Computed values

Al2AsInP2 (#8)
functional: LAK
remark: doubtful: it includes the strain energy of another functional's geometry
formation energy: -0.6 eV per atom

Co2NiPd (#119)
functional: BLYP
remark: doubtful: it includes the strain energy of another functional's geometry
formation energy: 0.1 eV per atom

cubic O3Y2 (#206)
functional: LAK
remark: doubtful: it includes the strain energy of another functional's geometry
formation energy: -3.9 eV per atom
measured: formation enthalpy -455.4 kcal/mol (cubic, 298 K)

L12 Pd3V
functional: HSE06
remark: doubtful
formation energy: -0.4 eV per atom

BiTeY2 (#166)
functional: PBEsol
formation energy: -1.2 eV per atom

Cr3Hf2N7Ti2 (#160)
functional: r2SCAN+rVV10
remark: doubtful: it includes the strain energy of another functional's geometry
formation energy: -1.5 eV per atom

PtAuPdCu3 (I4/mmm)
functional: r²SCAN
formation energy: -0.1 eV per atom

Al2As3In2P (#156)
functional: HSE06
formation energy: -0.5 eV per atom

Sb3Se8V (#166)
functional: r2SCAN+D3(BJ)
formation energy: -0.4 eV per atom

La2Pd2Sn (#127)
functional: PET-MAD-S 1.6 (machine-learned potential)
formation energy: -1.0 eV per atom

As2O6Sr (#193)
functional: PBEsol
formation energy: -1.9 eV per atom

orthorhombic MnCoSi (Pnma)
functional: GAM
remark: doubtful: it includes the strain energy of another functional's geometry
formation energy: -0.7 eV per atom

NbIr8 (I4/mmm)
functional: r2SCAN+SOC
remark: doubtful: it includes the strain energy of another functional's geometry
formation energy: -0.2 eV per atom

Ag3AuZn8Zr4 (#44)
functional: PBEsol
formation energy: -0.3 eV per atom

MgPtAs (F-43m)
functional: HSE06
remark: doubtful: it includes the strain energy of another functional's geometry
formation energy: -0.7 eV per atom

Au2GaMg (#194)
functional: r²SCAN
formation energy: -0.4 eV per atom

SrMgGe (Pnma)
functional: SevenNet-0+D3(BJ) (machine-learned potential)
formation energy: -0.6 eV per atom

La5As4Bi (R-3m)
functional: PET-OMat-S (machine-learned potential)
formation energy: -1.4 eV per atom

CsCrVCl6 (P312)
functional: PBEsol
formation energy: -1.4 eV per atom

SnO (P212121)
functional: r²SCAN
formation energy: -1.3 eV per atom
measured: SnO (P4/nmm): formation enthalpy -285.8 kJ/mol (298 K, Barin thermochemical tables)

C7Nb2W5 (#187)
functional: r²SCAN
formation energy: -0.2 eV per atom

Hf2NiZr (#62)
functional: WC
remark: doubtful: it includes the strain energy of another functional's geometry
formation energy: -0.2 eV per atom

CaF12Sb2 (#2)
functional: LDA
formation energy: -2.7 eV per atom

NbSb4V (#8)
functional: HSE06
remark: doubtful: it includes the strain energy of another functional's geometry
formation energy: -0.3 eV per atom